Formula & Space group & System & Functional & Remark & Result & experimental value \\
\hline
Ba2InSbTe5 & Pnma, orthorhombic & - & r2SCAN+rVV10 & - & net spin moment 0.0 μ_B/atom & - \\
A15 V3Ge & Pm-3n & element: Ge, hole: whole & r2SCAN, with a whole hole & may be 1 to 2 eV off in a magnet with no gap & first inflection point of the Ge K-edge with a full core hole 11121.5 eV; Ge K-edge first-peak energy with a full core hole 11128.5 eV; photon energy of the most intense Ge 1s NEXAFS resonance with a full core hole 11128.5 eV & - \\
V3W & Fm-3m & - & r2SCAN, with independent particles & - & film extinction coefficient at 365 nm 3.21; film RI at 365 nm 3.58 & - \\
double perovskite calcium magnesium tungstate & - & - & DFT-r2SCAN & - & rigidity modulus 87 GPa; Young modulus 219 GPa & - \\
BiScO4 & Cmmm, orthorhombic & - & DFT-r2SCAN & - & density 6.83 g/cc; energy above the lowest-energy combination of other phases 24 meV atom⁻¹; cohesive energy 5.06 eV per atom & - \\
CaAs2O6 & P-31m, trigonal & - & Boltzmann equation in r2SCAN & - & proportion of κ_L due to wave-like phonon tunnelling at 300 K (Boltzmann equation, r2SCAN) 1.92 %; κ_ph anisotropy ratio (max/min, 300 K, r2SCAN-BTE) 2.80; smallest principal value of the lattice thermal conductivity tensor at 300 K from the Boltzmann transport equation with r²SCAN 7.75 W/(m K); mean relative phonon linewidth at 300 K (BTE, r2SCAN) 0.85 %; r2SCAN direction-averaged lattice thermal conductivity κ_L at 300 K 17.07 W/(m K) & - \\
CdZn3S4 & Pmn21 & temperature: 600, bands: hse06, carriers: holes, doping: 19 & r2SCAN's bands fitted to HSE06's (without spin-orbit coupling) & - & HSE06 bandgap used in the calculation 2.96 eV & - \\
TiTc & Pm-3m & - & DFT-r2SCAN & - & atomic volume 15 Å3/atom & volume 15.04 Å³/atom (diffraction) \\